DFT results

WSSe, sheet, +1% in-plane biaxial strain by HSE -> calculated lowest direct band-gap energy E_dir 2.162 eV
InGa3O6 (R3), -2.4% biaxial strain in the (0001) plane, other dimensions held by PBE0@PBE -> calculated lowest direct band-gap energy E_dir 5.085 eV [lab value: In0.5Ga1.5O3 (alloy, monoclinic beta-Ga2O3 type (dominant), C2/m): band gap 4.55 eV (film)]